Computed values

DFT (PBEsol) predicts that ordered Al₀.₅In₀.₅Se (P4/mmm, #123) has a volume per atom of 22.3 Å^3/atom. SCAN gives ordered ZnS₀.₅Se₀.₂₅Te₀.₂₅ (P4mm, #99) a volume per atom of 19.8 Å^3/atom. SevenNet-l3i5 (machine-learned potential) gives WGeSi (C2/m) a volume per atom of 14.5 Å^3/atom. vdW-DF2 gives ZrTi3S8 (R-3m) a volume per atom of 22.2 Å^3/atom. HSE06 hybrid DFT gives Mg2Pd3As (R-3m) a volume per atom of 16.7 Å^3/atom. r2SCAN meta-GGA predicts that LiNaMoO₄ (I4̄, #82) has a volume per atom of 16.0 Å^3/atom. mBEEF predicts that BeZnTe₂ (R3m, #160) (under biaxial strain of +1.2% in the (0001) plane) has a volume per atom of 26.1 Å^3/atom. r2SCAN+rVV10+SOC gives WAl₂ (Cmcm, #63) (P = 1.5 GPa) a volume per atom of 14.8 Å^3/atom. DFT (PBEsol) predicts that CsVOBrCl₃ (P1, #1) (under biaxial strain of +2% in the (100) plane) has a volume per atom of 28.6 Å^3/atom. In the lab, unstrained GeO2 (P42/mnm) shows a volume of 9.20 Å³/atom (diffraction). r2SCAN meta-GGA gives beta-cristobalite-type GeO₂ (I4̄2d, #122) (uniaxially strained by +1.2% along [001]) a volume per atom of 16.1 Å^3/atom. PET-OMAD-S (machine-learned potential) predicts that ordered Mg₀.₂₅Cd₀.₂₅Zn₀.₅Te (P4̄2m, #111) has a volume per atom of 30.8 Å^3/atom. r2SCAN meta-GGA predicts that BaAgAuF₆ (C2, #5) has a volume per atom of 17.3 Å^3/atom.